Benchmark for Li6NiCl8 (Fm-3m)

Lattice constant a
- calculated, DFT-PBE: 10.27 Å
- calculated, DFT (LDA): 9.88 Å
- experiment: 10.235 Å (powder, X-ray diffraction)